Computed values

Crystal  Symmetry  Case  Method  Remark  Result  expt.
Mn$_{3}$Ga  P2$_{1}$/m, No. 11  biaxially strained by +1% in the (010) plane  PBE  doubtful: the run may have ended in a false, metastable or unconverged electronic or spin state  density of states within about 0.2 eV of the Fermi energy 0.812 states/eV per atom; maximum site-projected spin moment 2.722 μ_B  unstrained Mn3Ga (I4/mmm): ordered moment = 3 μB (powder, for Mn, neutron diffraction)
CrMoN$_{2}$  P$\bar{3}$m1, No. 164  -  RPBE  doubtful  density of states within about 0.2 eV of the Fermi energy 0.682 states/eV per atom; average electron speed at the Fermi level 4.351 10⁵ m/s  -
AuBiS$_{2}$  P3m1, No. 156  under an applied pressure of 6 GPa  PBE  -  density of states within about 0.2 eV of the Fermi energy 0.291 states/eV per atom; average electron speed at the Fermi level 4.347 10⁵ m/s  -
PtNiGeSi  Pm  +2.4% biaxial strain in the (001) plane  PBE  -  density of states within about 0.2 eV of the Fermi energy 0.336 states/eV per atom; strain energy 10.76 meV per atom; mean biaxial stress (tension positive) 4.810 GPa  -